DFT results

r2SCAN gives ErZr$_{2}$TaRu$_{4}$ (space group P4/mmm, tetragonal) a modulus of elasticity in shear of 90 GPa and a Young's modulus of 233 GPa.

Boltzmann transport at a constant relaxation time (r²SCAN's bands fitted to HSE06's, with spin-orbit coupling) gives ZrMoTeSeS2 (space group P-3m1) (temperature: 300, bands: hse06) an undoped Seebeck coefficient at 300 K of -162 μV K⁻¹.

r²SCAN+rVV10 predicts that KYTe4 (space group P4/nbm) has a crystallographic density D$_{x}$ of 5.27 g/cm^3, an energy relative to competing phases of 5 meV per atom and a crystal binding energy relative to isolated atoms of 3.65 eV atom⁻¹.

PBEsol gives ScC (space group P$\bar{6}$m2, hexagonal) a modulus of elasticity in shear of 97 GPa and a Young's modulus of 242 GPa.

HSE06 predicts that CsTaW$_{2}$N$_{6}$ (space group I4$_{1}$/amd, tetragonal) has a computed E$_{gap}$ of 1.93 eV.

r²SCAN+rVV10 gives SrPb3Se4 (space group Pm-3m) an E$_{f}$ of -1.10 eV atom⁻¹.

PBEsol with the gap of HSE06, with independent particles gives Zr$_{2}$Rh$_{2}$GeTe (space group P$\bar{4}$m2, tetragonal) (gap: HSE06, wavelength: 365, period: 100, width: 30, height: 150) a refractive index n of the film at 365 nm of 3.91 and an extinction coefficient κ of the film at a wavelength of 365 nm of 3.13.

r²SCAN, from the Fermi surface predicts that Pt$_{2}$IrSe$_{4}$ (space group R$\bar{3}$m, rhombohedral) has a mean intraband plasma frequency at the r2SCAN level of 4.58 eV.

HSE06 predicts that WMoSe$_{4}$ (space group P$\bar{6}$m2, hexagonal) has a computed minimum direct band gap of 1.70 eV. In the lab, WMoSe4 (alloy, P63/mmc) shows a smallest direct gap of 1.56 eV (optical absorption at room temperature).

Boltzmann equation in r²SCAN+rVV10 predicts that CuAuAl$_{2}$Te$_{4}$ (space group I$\bar{4}$, tetragonal) (temperature: 300) has a directionally averaged lattice thermal conductivity κ$_{L}$ at 300 K from the r2SCAN phonon BTE of 1.35 W m-1 K-1, a worst-direction phonon thermal conductivity k$_{ph}$ at 300 K (Boltzmann transport, r2SCAN) of 1.15 W m-1 K-1, a max/min LTC anisotropy at 300 K (DFT-r2SCAN + BTE) of 1.27, a mean relative phonon linewidth at 300 K (BTE, r2SCAN) of 3.63 % and a relative coherence contribution to the lattice thermal conductivity at 300 K (BTE, r2SCAN) of 6.49 %.

r²SCAN+rVV10 gives a (11$\bar{1}$) slab of Cd$_{2}$Se$_{3}$S (space group Cm, monoclinic) a surface formation energy of 0.39 J/m^2.

PBEsol predicts that RhSn (space group P$\bar{6}$2m, hexagonal) has a modulus of elasticity in shear of 72 GPa and a Young's modulus of 187 GPa.

Boltzmann equation in the hybrid HSE06, with Sr's mass set to 232 gives SrThV$_{2}$O$_{8}$ (space group I$\bar{4}$, tetragonal) (temperature: 300, mass of: Sr, mass: 232.0) a wave-like tunneling fraction of κ$_{L}$ at 300 K from the HSE06 Boltzmann transport equation with one element's atomic mass altered of 9.69 %, a 4ph share of the total scattering rate of heat-carrying phonons at 300 K (HSE06 phonon BTE, mass substitution on one element) of 4.0 %, a κ$_{L}$-weighted median phonon MFP at 300 K (HSE06 BTE, one element's atomic mass modified) of 29.2 nm, a κ$_{L}$ along a at 300 K (HSE06 BTE, one element's mass changed) of 3.50 W m-1 K-1, a HSE06 phonon thermal conductivity in the b direction at 300 K from Boltzmann transport theory with one element's mass artificially altered of 3.50 W m-1 K-1 and a lattice thermal conductivity along the c axis at 300 K (BTE, HSE06) with the atomic mass of one element altered of 2.74 W m-1 K-1.

r²SCAN+U gives Cu$_{9}$Cd$_{3}$O$_{16}$ (space group P$\bar{4}$, tetragonal) a V/N of 10.4 Å³/atom.

PBEsol predicts that VReOs6 (space group P-6m2) has an E$_{f}$ of -0.09 eV atom⁻¹.

r2SCAN predicts that the (110) surface of MgAg6Cd (space group Fm-3m) has a surface formation energy of 1.03 J/m^2.

r²SCAN+rVV10 predicts that SrCa2PbTe4 (space group P4/mmm) has a total magnetic moment per atom of 0.00 μ_B/atom.

r²SCAN+U predicts that TiTa$_{3}$O$_{6}$ (space group R$\bar{3}$, rhombohedral) has a total magnetic moment per atom of 0.00 μ_B/atom.

HSEsol gives Rb2Sn4TeBr8 (space group I4/m) an E$_{f}$ of -1.00 eV atom⁻¹.

HSE06 gives stannite-type Cu$_{2}$ZnSnSe$_{4}$ a computed minimum direct band gap of 0.69 eV, a crystallographic density D$_{x}$ of 5.55 g/cm^3 and an energy relative to competing phases of -9 meV per atom. When Cu2ZnSnSe4 (I-42m) is measured, the density is 5.67 g/cm³ (stannite, 298 K). When Cu2ZnSnSe4 (kesterite, I-4) is measured, the band gap is 1.0 eV (approximate value).

r2SCAN predicts that B$_{4}$C$_{3}$ (space group R$\bar{3}$m, rhombohedral) has an E$_{f}$ of 0.42 eV atom⁻¹.

r2SCAN predicts that V$_{2}$S$_{5}$ (space group P1, triclinic) has a crystallographic density D$_{x}$ of 2.93 g/cm^3, an energy relative to competing phases of 55 meV per atom and a crystal binding energy relative to isolated atoms of 4.30 eV atom⁻¹. Measurements on V2S5 (phase not stated) find a density of 3 g/cm³ (specific gravity).

G₀W₀@r²SCAN gives BN (space group F-43m) a computed smallest direct gap from G0W0 with spin-orbit coupling of 11.59 eV and a computed G₀W₀+SOC gap difference E$_{g}$(direct) − E$_{g}$(fundamental) of 4.98 eV.

rev-vdW-DF2 predicts that Hg(NH$_{2}$)Br (space group Pmma, orthorhombic) has an E$_{f}$ of -0.27 eV atom⁻¹.